Benchmark for C4H7O4N7 (P-1)

### Volume
| source | value | notes |
|---|---|---|
| experiment | 9.74 Å³/atom | 173 K, diffraction |
| r²SCAN+rVV10 | 9.14 Å³/atom | calculated |